First-principles data

ZrNi₅ (Cmmm)
functional: DFT (r2SCAN)
atomic volume: 12.0 A^3/atom

SrBaSeTe (R3m)
functional: PET-OMat-S+D3(BJ) (machine-learned potential)
polycrystalline shear modulus in the Voigt-Reuss-Hill approximation: 21.03 GPa
Hill Young's modulus EH: 53.04 GPa
second-order elastic constant C11: 62.67 GPa
second-order elastic constant C12: 18.90 GPa
second-order elastic constant C13: 28.53 GPa
second-order elastic constant C33: 55.95 GPa

NbCoGe (P63mc)
functional: optB86b-vdW
E_form: -0.45 eV/atom

La₂Cl₃I₃ (P6̄)
functional: DFT (r2SCAN)
εs: 10.7

Pt2Pd (I4/mmm)
functional: hybrid DFT (HSE06)
density of states within about 0.2 eV of the Fermi energy: 1.196 states/eV per atom
mean Fermi velocity ⟨vF⟩: 4.773 10⁵ m/s

Sn3Ge3Se3STe2 (Cm)
functional: DFT-PBEsol
transverse acoustic velocity vT in polycrystalline form: 2.066 km s⁻¹
Debye temperature from elastic constants: 232.5 K

ZrTiLiIn (P4mm)
functional: WC
density of states within about 0.2 eV of the Fermi energy: 0.541 states/eV per atom

Nb₄Mo₃Pt (Pmmm), +1.5% equibiaxial strain in (001)
functional: GAM
density of states within about 0.2 eV of the Fermi energy: 0.777 states/eV per atom
E(ε) − E(0): 7.528 meV/atom
mean in-plane stress σ∥ (positive = tensile): 5.186 GPa

ReVS₃Se (P3m1)
functional: LDA (VWN)
density of states within about 0.2 eV of the Fermi energy: 0.887 states/eV per atom

ZrSn₂S₃Se₃ (R3)
functional: DFT (LDA)
remark: doubtful: it includes the strain energy of another functional's geometry
E_form: -0.71 eV/atom

ilmenite sodium niobate
functional: PET-MAD-S 1.6 (machine-learned potential)
atomic volume: 12.8 A^3/atom
lab value: volume 12.83 Å³/atom (diffraction)

Mo₈FeW (P1̄)
functional: DFT-PBEsol
remark: not the ground state
magnetization M: 0.25 μB per atom